DFT results

We ran HSE on the spinel MgRh2O4 (111) surface (Fd-3m, cubic) (outermost layer half a plane of Rh, subsurface Mg, from the bulk band edges) and found that its ionization potential is 4.43 eV.
We ran r2SCAN+U on the (001) surface of Ba2Ti6O13 (C2/m) (ending in O over Ti (out of BaTi) and O, from the bulk band edges) and found that its ionization potential is 3.32 eV.
When the orthorhombic C12H12CdO6 (011) surface (C2221, orthorhombic) (outermost layer H, subsurface HO, from the bulk band edges) is calculated with r2SCAN+rVV10, the ionization potential is 5.84 eV.
We ran HSE on the (101) surface of SrTiO3 (Imma) (ending in O over Ti2O2, from the bulk band edges) and found that its ionization potential is 7.21 eV. Measurements on SrTiO3 (cubic perovskite, Pm-3m) find an ionisation energy of 7.5 eV ((001) face, photoelectron spectroscopy).